Simulation summary

| Formula | Symmetry | Case | Theory | Volume [Å3/atom] | experiment |
|---|---|---|---|---|---|
| Sn2NaAs2 | R-3m | - | PBEsol | 25.5 | volume 25.55 Å³/atom (diffraction) |
| cubic perovskite MoPbO3 | Pm-3m | - | r²SCAN | 12.8 | - |
| CuAu-ordered InGaSb2 | - | - | PBE+D3 | 32.9 | - |
| MoP | P63/mmc | - | PET-OMAD-S (machine-learned potential) | 14.1 | MoP (P-6m2): volume 14.35 Å³/atom (diffraction) |
| ZnCdO2 | P-6m2 | - | MACE-MPA-0 (machine-learned potential) | 14.2 | - |
| Zn3MgO4 | P3m1 | (11-20)-plane biaxial strain: +2.4% | r²SCAN | 12.1 | - |
| bromellite (BeO) | - | - | PET-OMat-S (machine-learned potential) | 7.1 | volume 6.90 Å³/atom (diffraction) |
| L12 PdNi3 | Pm-3m | - | LDA | 11.1 | - |